Task: estimate the r2SCAN meta-GGA result for B2 TiRu (Pm-3m, #221) (biaxially strained by +1% in the (001) plane).
Answer: V/N 14.6 Å^3/atom
When unstrained TiRu (Pm-3m) is measured, the volume is 14.42 Å³/atom (diffraction).

Task: estimate the r2SCAN meta-GGA result for the Ti-Nb-Mo compound TiNbMo2 (P2/m, #10).
Answer: V/N 16.3 Å^3/atom

Q: What does PET-OMat-S (machine-learned potential) give for NbTa2C3 (niobium tantalum carbide) (P-3m1, #164)?
A: The V/N is 11.3 Å^3/atom.

Q: What does revTPSS give for YBi2O4Cl (P4/mmm, #123)?
A: The V/N is 16.6 Å^3/atom.
In the lab, YBi2O4Cl (P4/mmm) shows a volume of 16.46 Å³/atom (diffraction).

Task: estimate the DFT-LDA result for Al3P2Sb (P3m1, #156).
Answer: V/N 22.6 Å^3/atom

Q: What does SCAN give for alpha-beryllium oxide (under an applied pressure of 10 GPa)?
A: The V/N is 6.6 Å^3/atom.
In experiments on BeO (P63mc) at ambient pressure, the volume is 6.90 Å³/atom (diffraction).

Task: estimate the AM05 result for Mo2CGe (P63/mmc, #194).
Answer: V/N 13.0 Å^3/atom

Task: estimate the revPBE result for W3Ti2 (I4/mmm).
Answer: V/N 16.7 Å^3/atom